compound	space group	system	functional	remark	result	measured
cubic ZrO2	Fm-3m	at 2.5 GPa	rigid-ion Morse (force field)	-	average volume per atom 10.9 A^3/atom	ZrO2 (Fm-3m) at ambient pressure: volume 11.34 Å³/atom (diffraction)
indium monobromide (InBr)	-	freestanding sheet	GGA-PBEsol	-	E$_{vac}$ − E$_{CBM}$ 2.77 eV	-
Mo$_{4}$S$_{5}$Se$_{3}$	Pm	-	r2SCAN+rVV10	doubtful: it includes the strain energy of another functional's geometry	enthalpy of formation -0.93 eV per atom	-
SnWO$_{5}$	Pm	biaxially strained by +1.6% in the (001) plane, cell otherwise fixed	HSE06	-	calculated VBM–CBM gap 1.84 eV	-